Computed values

With HSEsol, we obtain for InS [I4/mcm] an atomic volume of 24.4 Å^3/atom. When InS (Pnnm) is measured, the volume is 23.29 Å³/atom (diffraction).

With DFT-r2SCAN, we obtain for cesium ditungstate [P-1] an atomic volume of 22.0 Å^3/atom.

Calculations on BiInF8 [C2/m] with HSE06+D3 yield an atomic volume of 18.2 Å^3/atom.

Calculations on CN3Ta4 [P-6m2] with DFT-r2SCAN yield an atomic volume of 10.9 Å^3/atom.